compound, symmetry, case, method, remark, calculated VBM–CBM gap [eV], measured
Al4AsPO3, P-6m2, -, r²SCAN, -, 0.00, -
2H-WSe2, -, biaxially strained by +2.4% in the (0001) plane, LDA, -, 0.79, "unstrained WSe2 (2H, P63/mmc): band gap = 1.2 eV (bulk, indirect)"
Na3AsSe3, P2_13, -, GGA-PBEsol, -, 1.97, -
Fe3Co, Imm2, -, revTPSS, doubtful, 0.00, -
In3GaAsSb3, Pmm2, -, GGA-PBE, -, 0.00, -
Pb2BiNbO6, Pmm2, -, TPSS, -, 1.44, -
zinc-blende GaP, -, -, GW (G0W0@PBE), -, 2.07, "band gap = 2.24 eV (sphalerite, 298 K)"
Zr6MnTe2, P-62m, -3% biaxial strain in the (10-10) plane, GGA-PBE, -, 0.00, -
TiNb3C2N2, P3m1, "+1% biaxial strain in (0001), no Poisson relaxation", GGA-PBE, -, 0.00, -
MgGeN2, R3m, -, HSE, -, 1.25, "MgGeN2 (Pna21): band gap = 4.28 eV (film, optical transmittance)"
LaYTi2O6, P4/mmm, -, HSE, -, 0.00, -
ZrZn2, Fd-3m, in the ZrFe2 lattice, RPBE, -, 0.00, "unstrained ZrZn2 (cubic Laves, MgCu2 type, Fd-3m): band gap = 0 eV (a metal, no gap)"
SrCaTiSnO6, P4mm, -, GGA-PBEsol, -, 1.71, -
FeNi, P3m1, in the RuNi lattice, GGA-PBEsol, -, 0.00, -
ordered Sn0.25Si0.75O2, Pmm2, +2% uniaxial strain parallel to [001], HSE, -, 4.79, -
VReTe4, -, freestanding sheet, WC, -, 0.62, -
ordered Mg0.75Cd0.25O, Pm-3m, "+2% biaxial strain in (001), no Poisson relaxation", HSE06@PBE, -, 2.44, -
Ca3BN3, P4/mmm, "+2.25% uniaxial strain along [100], other dimensions held", HSE06@PBE, -, 1.53, -
tetragonal HfO2, -, -, PW91, -, 4.69, "HfO2 (monoclinic, P21/c): band gap = 6.0 eV (approximate)"
ordered InP0.5Sb0.5, C222, -, LDA+SOC, -, 0.00, -
MgZnGe2O6, Pmc2_1, -, revPBE, -, 2.26, -
InGa3PAs3, Pm, -, revTPSS, -, 0.36, -
Na2ZnSe2, P2_1/c, -, GGA-PBE, -, 1.70, "Na2ZnSe2 (Ibam): band gap = 2.9 eV (powder, diffuse reflectance)"
ordered Ge0.75Si0.25, P3m1, "+3.6% shear, axes [1-100] and [0001]", PBE0, "doubtful: the step to a band edge, which was taken from another method's bands, may not hold here", 1.23, -
MgCd2ZnS4, Pm, -, LDA, -, 1.54, -
NaLiB2F8, Amm2, -, HSE06@PBE, -, 10.47, -
orthorhombic CsPbBr3, Pnma, -, PBE0@PBE, -, 4.38, -
RbCdI3, P6_3mc, -, HSE06@PBE, -, 2.76, -
antifluorite Li2Se, Fm-3m, -, LDA, -, 3.24, -
SnTe2, P6_3mc, -, r²SCAN+rVV10, -, 0.00, -
HfZrS2Se2, P1, "P1 ordering, 50% unlike pairs", GGA-PBEsol, -, 1.54, -
In3BN4, P3m1, -, GGA-PBEsol, doubtful: the gap is so narrow that the bands may be crossed or inverted, 0.13, -